First-principles data

According to LDA, C2MnW (space group P6_3/mmc) (remark: without LO-TO splitting) has a highest optical phonon frequency at Γ of 773 1/cm.

At the r²SCAN+rVV10 level, C10H22MnN4O16P4 (space group P-1) (at 5 GPa) (remark: without LO-TO splitting) shows a highest optical phonon frequency at Γ of 3615 1/cm.

At the r²SCAN level, CdHg5S5Se (space group P3m1) (remark: without LO-TO splitting) shows a highest optical phonon frequency at Γ of 285 1/cm.

According to PET-OMAD-S+D3(BJ) (machine-learned potential), Pt2S6Zr (space group C2/m) (remark: doubtful: it relaxed to a cell whose proportions differ from the given one's by over 8%; without LO-TO splitting) has a highest optical phonon frequency at Γ of 350 1/cm.

According to WC, Bi4Si3 (space group P-43m) (remark: without LO-TO splitting) has a highest optical phonon frequency at Γ of 328 1/cm.

According to SevenNet-0 (machine-learned potential), Ca4TiSiO8 (space group Cmmm) (remark: without LO-TO splitting) has a highest optical phonon frequency at Γ of 848 1/cm.

According to PBEsol, BiRb2S4Y (space group P2/m) (remark: without LO-TO splitting) has a highest optical phonon frequency at Γ of 261 1/cm.

According to HSE06+D3, carbon dioxide (space group Pnma) (at 4 GPa) (remark: without LO-TO splitting) has a highest optical phonon frequency at Γ of 2501 1/cm. In the lab, CO2 (alpha-CO2 (cubic), Pa-3) shows a highest zone-centre phonon of 2344 cm⁻¹ (film, 65 K, infrared transmission spectroscopy).